{"compound": "ordered AlAs0.25P0.75", "space_group": "P-43m, #215", "method": "GFN1-xTB (tight binding)", "shear modulus (Hill average) [GPa]": 35.29, "Young's modulus (Hill average) [GPa]": 90.62, "highest zone-centre vibration of the computed cell [cm⁻¹]": 380.5, "energy of mixing from AlP and AlAs in the F-43m structure [meV/atom]": -21.69, "Poisson's ratio (Hill average)": 0.284, "Vickers hardness (empirical estimate) [GPa]": 5.328}
{"compound": "rock-salt hafnium(IV) carbide", "method": "PET-OMAD-S (machine-learned potential)", "shear modulus (Hill average) [GPa]": 160.0, "Young's modulus (Hill average) [GPa]": 388.8, "elastic constant C11 [GPa]": 513.5, "elastic constant C12 [GPa]": 84.03, "elastic constant C44 [GPa]": 131.2, "Poisson's ratio (Hill average)": 0.215, "experiment": "shear modulus 195 GPa (B1 NaCl, 298 K), Young's modulus 460 GPa, C11 500 GPa, C12 114 GPa (B1 NaCl, 298 K), C44 180 GPa (B1 NaCl, 298 K), Poisson's ratio 0.17 (298 K, approximate value)"}
{"compound": "InAl3Sb4", "space_group": "P-43m", "method": "PET-OMAD-S (machine-learned potential)", "shear modulus (Hill average) [GPa]": 26.42, "Young's modulus (Hill average) [GPa]": 67.09, "elastic constant C11 [GPa]": 72.52, "elastic constant C12 [GPa]": 36.57, "elastic constant C44 [GPa]": 34.20, "Poisson's ratio (Hill average)": 0.270}
{"compound": "CuAu-ordered In0.5Ga0.5P", "space_group": "P-4m2, #115", "method": "PBEsol", "shear modulus (Hill average) [GPa]": 40.48, "Young's modulus (Hill average) [GPa]": 102.9, "highest zone-centre vibration of the computed cell [cm⁻¹]": 340.4, "energy of mixing from InP and GaP in the F-43m structure [meV/atom]": 24.39, "Poisson's ratio (Hill average)": 0.271, "longitudinal speed of sound in a polycrystal [km/s]": 5.334}
{"compound": "alpha-Zr2N2S", "method": "PBEsol", "shear modulus (Hill average) [GPa]": 84.49, "Young's modulus (Hill average) [GPa]": 217.4, "elastic constant C11 [GPa]": 287.9, "elastic constant C12 [GPa]": 146.6, "elastic constant C13 [GPa]": 102.3}
{"compound": "rock-salt lanthanum monosulphide", "space_group": "Fm-3m, #225", "method": "MACE-MPA-0 (machine-learned potential)", "shear modulus (Hill average) [GPa]": 39.33, "Young's modulus (Hill average) [GPa]": 101.6, "elastic constant C11 [GPa]": 187.7, "elastic constant C12 [GPa]": 28.07, "elastic constant C44 [GPa]": 23.44, "Poisson's ratio (Hill average)": 0.292}
{"compound": "ordered Sn0.25Si0.75", "space_group": "P-4m2, #115", "system": "-0.8% uniaxial strain parallel to [100]", "method": "PBEsol", "shear modulus (Hill average) [GPa]": 47.07, "Young's modulus (Hill average) [GPa]": 117.5, "energy relative to the unstrained cell [meV/atom]": 0.607, "uniaxial stress, positive in tension [GPa]": -1.079, "Poisson's ratio (Hill average)": 0.248, "longitudinal speed of sound in a polycrystal [km/s]": 6.203}
{"compound": "ordered Sc0.5Al0.5N", "space_group": "R3m, #160", "system": "+0.8% uniaxial strain parallel to [1-100]", "method": "PBEsol", "shear modulus (Hill average) [GPa]": 57.02, "Young's modulus (Hill average) [GPa]": 153.3, "energy relative to the unstrained cell [meV/atom]": 0.455, "uniaxial stress, positive in tension [GPa]": 1.578, "Poisson's ratio (Hill average)": 0.344}